PbSe2 (space group Pa-3), +1.2% biaxial strain in the (111) plane; LDA; mean atomic volume 29 A^3/atom
Pb4SSe2Te (space group R3m), at 1.5 GPa; PBEsol; lowest zone-centre optic mode frequency (negative when imaginary) 40.46 cm⁻¹
Li2SnO3 (lithium stannate) (space group Cmmm), +2.4% [100] uniaxial strain; PET-OMat-S (machine-learned potential); strain energy Es 3.743 meV/atom; uniaxial stress (tension positive) 4.503 GPa
β-cristobalite silica (space group I-42d), +1% [100] uniaxial strain; PET-OMat-S+D3(BJ) (machine-learned potential); mean atomic volume 15 A^3/atom; vs experiment: unstrained SiO2 (P3221): volume = 12.55 Å³/atom (diffraction)
CuC2N2Se2 (space group P-1), with the lattice vectors of CuC2N2S2; TASK; calculated bandgap energy 0.3 eV
aluminum gallium selenide (AlGa3Se4) (space group C2); r2SCAN; theoretical density 4.752 g/cm³; avg. NN distance rNN 2.440 Å; length of lattice vector a 6.805 Å; cell length b 8.942 Å; c 6.809 Å; cell angle beta (conventional cell) 111.4 deg
In5AlSb6 (space group R3); r2SCAN (remark: without LO-TO splitting); maximum zone-center phonon frequency (no LO-TO splitting) 289 cm⁻¹
CdGeP2 (cadmium germanium phosphide) (space group P-4m2); optB86b-vdW; mean atomic volume 23 A^3/atom; vs experiment: CdGeP2 (I-42d): volume = 22.15 Å³/atom (diffraction)
strontium calcium selenide (SrCa5Se6) (space group C2/m); rSCAN (remark: doubtful: it includes the strain energy of another functional's geometry); formation energy from the elements -2.3 eV per atom
Ba3As2O8 (space group R-3m), with the lattice vectors of Ba3Ta2O8; LDA; calculated minimum vertical band gap 4.021 eV
2H-CuScO2 (space group P63/mmc), +1.12% [0001]/[11-20] shear strain; r2SCAN (remark: without LO-TO splitting); maximum zone-center phonon frequency (no LO-TO splitting) 749 cm⁻¹
Mg3STe2 (space group P-3m1), under biaxial strain of +2% in the (10-10) plane; HSE06; mean atomic volume 24 A^3/atom
cobalt chromium nitride (CoCrN2) (space group P63mc), with the lattice vectors of CoMoN2; r2SCAN; lowest zone-centre optic mode frequency (negative when imaginary) 70.18 cm⁻¹
ZrN2O6F2 (space group P-3m1); rVV10; lowest zone-centre optic mode frequency (negative when imaginary) -82.14 cm⁻¹
Cu3NCl2I (space group Pm); PBEsol+SOC; near-Fermi-level density of states (DOS, window half-width ≈ 0.2 eV) 0.719 states/eV per atom; maximum local spin moment 0.261 μB; maximum absolute local orbital moment 0.036 μB
Xe (xenon) (space group P63/mmc), at 1.5 GPa; HSE06+D3; calculated bandgap energy 7.5 eV; vs experiment: Xe (solid) at ambient pressure: band gap = 9.28 eV (Wannier exciton series limit, exciton absorption spectra)
SnMo3S7Te (space group P3m1), +1% [1-100] uniaxial strain, lateral dimensions fixed; HISS+SOC; calculated bandgap energy 0.0 eV
CsTlIn2Br4 (space group P2/m); AM05; formation energy from the elements -1.1 eV per atom
potassium lithium cadmium telluride (KLiCdTe2) (space group P3m1); PBEsol; bulk modulus 24 GPa
platinum palladium germanide (PtPdGe4) (space group P4/mmm), with the lattice vectors of PtPdSn4; r2SCAN; lowest zone-centre optic mode frequency (negative when imaginary) 25.73 cm⁻¹
KIO3 (potassium iodate) (space group P63); PBEsol; lowest zone-centre optic mode frequency (negative when imaginary) 35.63 cm⁻¹
Hf3CN2 (space group I4/mmm); PBEsol; near-Fermi-level density of states (DOS, window half-width ≈ 0.2 eV) 0.237 states/eV per atom; Hill-averaged shear modulus GH 196.4 GPa; polycrystalline Young's modulus (Hill) 477.4 GPa; elastic stiffness constant C11 533.4 GPa; elastic stiffness constant C12 201.1 GPa; elastic stiffness constant C13 112.3 GPa
half-Heusler SnIrTa; PBEsol; mean atomic volume 20 A^3/atom
In2SeBr4 (space group I4/mmm); LDA (remark: doubtful); static εr 20